According to PBEsol, BiCa2I in R-3m (on the lattice of Sr2BiI) has a θD from the mean sound velocity of 121.7 K.

At the PET-OMat-S (machine-learned potential) level, thiospinel Rh2CuS4 shows an atomic volume of 17.1 Å3/atom. Experimentally, it has a volume of 16.76 Å³/atom (diffraction).

At the PBEsol level, FeSc2BaO6 in R-3 (+1.5% shear strain between [0001] and [1-100]) shows a density of states within about 0.2 eV of the Fermi energy of 0.548 states/eV per atom, a spin polarisation of the electronic states near the Fermi level of -100 %, a largest atomic spin magnetic moment of 1.598 μ_B, an E(ε) − E(0) of 0.349 meV per atom and a τ_shear of 0.588 GPa.

According to r2SCAN-L, Ti5Ru3 in P4/mmm has an atomic volume of 15.1 Å3/atom.

According to SevenNet-0 (machine-learned potential), HfAg3NaTe4 in P-43m (+1.6% uniaxial strain along [001]) has an atomic volume of 33.4 Å3/atom.

At the PBEsol+DMFT level, Mn3FeNi2 in P4/mmm shows a largest paramagnetic-state d-shell local moment at long times of 3.497 μ_B and a largest unscreened (instantaneous) d-shell local moment of 3.660 μ_B.

According to HSE06, Cs3AsO4 in Imm2 has an E_f of -1.71 eV/atom. In the lab, Cs3AsO4 (phase not stated) shows a formation enthalpy of -1668.5 kJ/mol (298.15 K).

According to r2SCAN, PdZrSc2 in P4/mmm (+1% biaxial strain in the (001) plane) has an atomic volume of 21.0 Å3/atom.

According to B3PW91, Mg2PbS3 in P-3m1 has a calculated VBM–CBM gap of 2.30 eV.

At the PBEsol level, TaTiW4 in C2/m (+0.8% uniaxial strain along [010]) shows an atomic volume of 16.0 Å3/atom.

At the HSE06 level, Pd6RuCr in P4/mmm shows a density of states within about 0.2 eV of the Fermi energy of 0.625 states/eV per atom, a spin polarisation of the electronic states near the Fermi level of 5.25 % and a largest atomic spin magnetic moment of 3.675 μ_B.

At the r2SCAN level, spinel CoFe2O4 in Fd-3m (at 3 GPa) (remark: doubtful: two programs disagree under PBEsol) shows a magnetic moment of 1.86 μ_B/atom. In the lab, CoFe2O4 (inverse spinel, Fd-3m) at ambient pressure shows a saturation moment per atom of 0.529 μB (extrapolated to 0 K).

According to MACE-MPA-0 (machine-learned potential), CsGeSb in P6_3mc (on the lattice of CsSnSb) has a Hill shear modulus of 8.27 GPa, a VRH Young's modulus of 17.69 GPa, a stiffness matrix element C11 of 14.55 GPa, a stiffness matrix element C12 of -1.68 GPa, a stiffness matrix element C13 of 2.85 GPa and a stiffness matrix element C33 of 31.98 GPa.

According to MACE-MPA-0+D3(BJ) (machine-learned potential), Pt2HfS6 in C2/m has an incompressibility of 50 GPa.

According to r2SCAN+rVV10, C8H4Cr2O8P2 in Cmce has a calculated VBM–CBM gap of 2.23 eV.

At the rev-vdW-DF2 level, SnTaHfTe6 in P3m1 shows a density of states within about 0.2 eV of the Fermi energy of 0.601 states/eV per atom.

According to r2SCAN, Ge4SSeTe2 in C2/m has an atomic volume of 23.6 Å3/atom.

According to optPBE-vdW, L10 PtV has an E_f of -0.55 eV/atom.

According to SCAN, Ba2ZrSnO6 in P4/mmm has an atomic volume of 14.5 Å3/atom.

According to PBEsol, TiMnFePt in Pmmm (+2.4% uniaxial strain along [001], other dimensions held) has a density of states within about 0.2 eV of the Fermi energy of 0.726 states/eV per atom, a ⟨vF⟩ of 2.674 10⁵ m/s, a spin polarisation of the electronic states near the Fermi level of -27.30 %, a largest atomic spin magnetic moment of 3.088 μ_B, an E(ε) − E(0) of 5.543 meV per atom and a uniaxial stress (tension positive) of 5.587 GPa.

According to SevenNet-l3i5 (machine-learned potential), CaLa2CoBi in Imma (+0.5% biaxial strain in the (001) plane) has an atomic volume of 31.4 Å3/atom.

According to PBEsol, MoTi3C3N in R3m (-0.75% biaxial strain in the (10-10) plane) has a calculated VBM–CBM gap of 0.00 eV.

According to r2SCAN, Ir2FeMo in P4/mmm has a density of states within about 0.2 eV of the Fermi energy of 0.633 states/eV per atom and a ⟨vF⟩ of 4.308 10⁵ m/s.

At the PBEsol level, ZrHgCu2S2Te2 in C2 (-0.75% uniaxial strain along [001]) (remark: doubtful: the gap is so narrow that the bands may be inverted) shows an electron band mass of 0.33 m_e.

At the HSE06 level, Sr4In2Zn6Sn3Ge5 in Fmm2 (+0.75% biaxial strain in the (001) plane) shows a density of states within about 0.4 eV of the Fermi energy of 0.166 states/eV per atom, an E(ε) − E(0) of 0.966 meV per atom and an avg. in-plane stress (+ = tension) of 0.847 GPa.

According to PBEsol, BiK5O5 in C2/m (remark: doubtful) has a mh* (harmonic average over directions) of 5.615 m_e.

According to PBEsol+SOC, Ga2Pt4FeMn in P4/mmm has a calculated VBM–CBM gap of 0.00 eV.

At the r2SCAN level, LiAs3O8 in C2/m shows an atomic volume of 11.5 Å3/atom.

At the PBEsol level, Co2Ir3Mo in C2/m shows an atomic volume of 13.1 Å3/atom.

According to SevenNet-l3i5 (machine-learned potential), Zr4AuCu in I422 has a stiffness matrix element C11 of 141.5 GPa, a stiffness matrix element C12 of 109.0 GPa, a stiffness matrix element C13 of 88.77 GPa, a stiffness matrix element C33 of 134.7 GPa and a stiffness matrix element C44 of 25.28 GPa.

At the PBEsol level, Mo2Ti3C2N3 in R3m (at 5 GPa) shows a density of states within about 0.2 eV of the Fermi energy of 0.474 states/eV per atom.

At the r2SCAN-L level, Pt2Ge3 in P6_3/mmc (on the lattice of Pt2Si3) shows a density of states within about 0.2 eV of the Fermi energy of 0.324 states/eV per atom.